First-principles data

| Compound | Symmetry | expt. | Method | Mean atomic volume [A^3/atom] |
|---|---|---|---|---|
| monoclinic TlAgBiCl₆ | C2, No. 5 | - | r2SCAN+rVV10 | 30.0 |
| orthorhombic yttrium oxyfluoride (YOF) | Pnma, No. 62 | YOF (R-3m): volume 13.10 Å³/atom (diffraction) | r²SCAN | 13.7 |
| monoclinic K₂BaNpS₄ | P2/m, No. 10 | - | r2SCAN+rVV10 | 29.1 |
| hexagonal ScHS | P-6m2, No. 187 | - | r²SCAN | 12.5 |
| tetragonal Ag₅ZnSb | P4/mmm, No. 123 | - | r²SCAN | 19.2 |
| Zr2TiRh4As4 | Pm | - | r²SCAN | 17.0 |
| Na2Ce2Cl7 | Imm2 | - | r2SCAN+U | 24.9 |
| orthorhombic RbK₂MgBr₅ | Immm, No. 71 | - | r2SCAN+rVV10 | 33.5 |